DFT results

In the lab, LiNiPO4 (Pnma) shows a bulk modulus of 94 GPa (powder, synchrotron XRD in a diamond anvil cell to 39.7 GPa).
Task: estimate the r2SCAN+U result for LiNiPO4 [Imma].
Answer: bulk modulus 162 GPa